* zinc blende gallium mononitride (space group F-43m, cubic): LAK volume 11.8 Å³/atom; vs observed: GaN (P63mc): volume = 11.52 Å³/atom (diffraction)
* WCo2 (space group I4/mmm): PBEsol density 13.89 g/cm³, mean distance to the nearest neighbour 2.474 Å, lattice constant a 2.620 Å, lattice constant c 10.51 Å, mean distance from the Co site to its 8 nearest neighbours 2.510 Å
* Nb3TiO8 (space group C222): WC calculated band gap 0.00 eV
* CaCu5-type lanthanum pentanickel, +3% biaxial strain in (11-20), no Poisson relaxation: PBEsol net magnetic moment 0.23 μB/atom